Compound, Symmetry, Functional, Volume [Å^3/atom], experimental value
scandium vanadium silicide (Sc3V2Si3), "P63/mcm, no. 193", GGA-PBE, 16, -
Ra2SbSe, "I41/amd, no. 141", r²SCAN, 47, -
platinum iodide (PtI2), "R-3, no. 148", r2SCAN+rVV10, 37, -
lanthanum palladium silicide (LaPdSi), "P63/mmc, no. 194", r²SCAN, 23, -
ZnAlAsTe, "Cm, no. 8", r2SCANh, 25, -
TiCu4Be intermetallic, "R3m, no. 160", r²SCAN, 12, -
BiTeBr, "Pnma, no. 62", r2SCAN+rVV10, 34, -
NaMgBO3, "C2/c, no. 15", r²SCAN, 10, "volume = 10.02 Å³/atom (295 K, diffraction)"
C4N4S4, "C2/m, no. 12", HSE06+D3, 16, -
Cr4SiS8, F-43m, r²SCAN, 18, -
sodium cadmium oxide (Na2CdO2), "Pccn, no. 56", r²SCAN, 15, -
Ba2Ni2GeP, "Pnma, no. 62", r2SCAN+rVV10, 23, -
lithium iridium germanide (LiIrGe), "Pnma, no. 62", r²SCAN, 16, -
orthorhombic GdMnO3, -, r2SCAN+U+rVV10, 12, volume = 11.59 Å³/atom (diffraction)
lithium aluminum sulfide (LiAlS2), "Pmc21, no. 26", r2SCANh, 20, -
nickel iron nitride (NiFeN), "P4/mmm, no. 123", r²SCAN, 10, -